1. MgZnO2 (C2/m), pressure: 5 GPa: rigid-ion Morse (force field) average volume per atom 9.0 Å³/atom
2. Co2InSb (C2/m), -4.5% biaxial strain in the (100) plane: vdW-DF-C09 N(E) within ~0.2 eV of EF 1.102 states/eV per atom
3. Ti7V (P-6m2), under biaxial strain of -1% in the (0001) plane: GGA-PBEsol lattice constant a 2.845 angstrom, unit-cell edge length c 18.38 angstrom, calculated density 4.974 g/cm^3, mean distance to the closest neighbouring atom 2.802 angstrom, minimum first-shell coordination distance d_min of V 2.729 angstrom, longest V–neighbour distance in the first coordination sphere 2.845 angstrom
4. thallium bismuth selenide (R-3m), under biaxial strain of +1% in the (0001) plane: GGA-PBEsol frequency of the lowest Γ-point optical mode (negative values denote imaginary frequencies) 46.05 cm-1
5. Rb2Pd3MnO6 (R-3m): r²SCAN maximum local spin moment 2.960 μB
6. MgHgCl4 (P-4m2): PBEsol+D3(BJ) (remark: doubtful: it includes the strain energy of another functional's geometry) enthalpy of formation -1.28 eV/atom
7. antimony selenide (Pnma), -0.5% [001] uniaxial strain: PBE+D3(BJ) lattice constant a 11.70 angstrom, lattice constant b 3.995 angstrom, unit-cell edge length c 11.26 angstrom, calculated density 6.067 g/cm^3, mean distance to the closest neighbouring atom 2.693 angstrom, minimum first-shell coordination distance d_min of Se 2.643 angstrom; vs lab value: Sb2Se3 (Pnma): a = 11.77, b = 3.962, c = 11.62 Å (diffraction, on the paper's own axes); unstrained Sb2Se3 (orthorhombic, Pnma): density 5.8 g/cm³
8. HfZr3O8 (C222): r²SCAN enthalpy of formation -3.72 eV/atom